C9H10BrIO (P-1): theory against experiment

### Volume
| source | value | notes |
|---|---|---|
| measured | 12.00 Å³/atom | 203 K, diffraction |
| r2SCAN+rVV10 | 11.49 Å³/atom | calculated |